First-principles data

- C5Hf2Mo2Nb2 (Cm), +0.8% isotropic strain within the (001) plane: DFT (r2SCAN) calculated energy gap 0.00 eV
- SrLa2P2Cl2 (Cc), -1% biaxial strain in the (001) plane: HSE06@PBE calculated energy gap 1.89 eV
- MoS2Se2W, sheet, strained +2.25% along both in-plane axes: DFT-PBE calculated energy gap 1.12 eV
- SnTiSe2Te2 (P3m1): DFT (LDA) (remark: doubtful: it relaxed to a cell whose proportions differ from the given one's by over 8%) calculated energy gap 0.00 eV
- rhombohedral GeTe: GW (G0W0 from PBEsol) calculated energy gap 0.46 eV [experiment: band gap = 0.6 eV (distorted rock salt)]
- Ga2Al2B3As7 (I-4m2): r²SCAN+rVV10 calculated energy gap 0.89 eV
- AlCGaO (R3m), at a pressure of 20 GPa: rev-vdW-DF2 calculated energy gap 0.00 eV
- Ni2SSe (P-6m2), uniaxial strain ∥ [1-100]: +3%, transverse dimensions constant: vdW-DF-cx calculated energy gap 0.00 eV